(110)-oriented AlCuNiZr surface (F4̄3m), 6.5 Å thick; HSE12s; work function 4.00 eV
BaCaZn4O6 (C2/m); HSE06; mean distance from Ba to its 8 nearest neighbours 2.729 Å; mean distance from Ca to its 8 nearest neighbours 2.687 Å
AlCdCuHgSe₄ (I4̄); HSE06; hole mass (harmonic mean over directions) 0.318 m_e; energy of mixing from CuHg2AlSe4 and CuCd2AlSe4 in the I-4 structure 0.052 meV/atom
Fr₂RbSb (P6₃/mmc); PBEsol; bulk modulus 10 GPa
YSc5SiSe3S2 (Cm); LDA; density of states within about 0.4 eV of the Fermi level 0.464 states/eV per atom
(110)-oriented CoGeMnTi surface (F4̄3m), 4.1 Å thick; PBEsol; work function 4.31 eV
CsKSeF6 (P312); DSH; theoretical widest gap near the Fermi level 8.736 eV; theoretical gap between filled and empty levels 8.736 eV
InMg₉Sn₂ (P4/mmm), substitutional zinc impurity at the indium site (Zn(In)), substituted fraction x = 1/4; r²SCAN+SOC; density of states within about 0.4 eV of the Fermi level 0.358 states/eV per atom
(100)-oriented magnesium telluride surface (P4₂/mnm), 15.5 Å thick; TASK; electron affinity 2.30 eV
IrSi (P21/c), (100) surface, 12.6 Å film; HSE06; work function 5.13 eV [lab value: IrSi (Pnma): work function = 5.08 eV (photoemission in UHV)]
TaW3S2Se6 (P3m1), Bi substituting for S (site 2 of 2), 1 in 6; r²SCAN+D3(BJ); substitution energy 2.93 eV
AuIn₄Pd₁₅ (P4/mmm), neutral palladium vacancy (V(Pd)) (site 1 of 6), calculated in a cell of 40 atoms; r²SCAN+rVV10; density of states within about 0.4 eV of the Fermi level 0.723 states/eV per atom
(100)-oriented CrCuO₃SSr₂ surface (P4/nmm), 7.7 Å thick; PBEsol+DMFT; largest lasting moment of a d shell in the paramagnet 2.902 μB; largest instantaneous moment of a d shell 3.048 μB
FeNi₅P (P4/mmm), neutral phosphorus-on-nickel antisite defect (P(Ni)) (11-fold site), calculated in a cell of 28 atoms; GAM; density of states within about 0.4 eV of the Fermi level 0.677 states/eV per atom; spin polarisation near the Fermi level -36.04 %; net spin moment of the cell 18.23 μB; largest spin moment on one atom 3.215 μB
Y2Rh2Zn (C2/c), (100) surface, 19.1 Å film; r2SCAN; work function 3.34 eV
(100)-oriented CaO₃ surface (Aea2), 11.3 Å thick; PBEsol; electron affinity 2.39 eV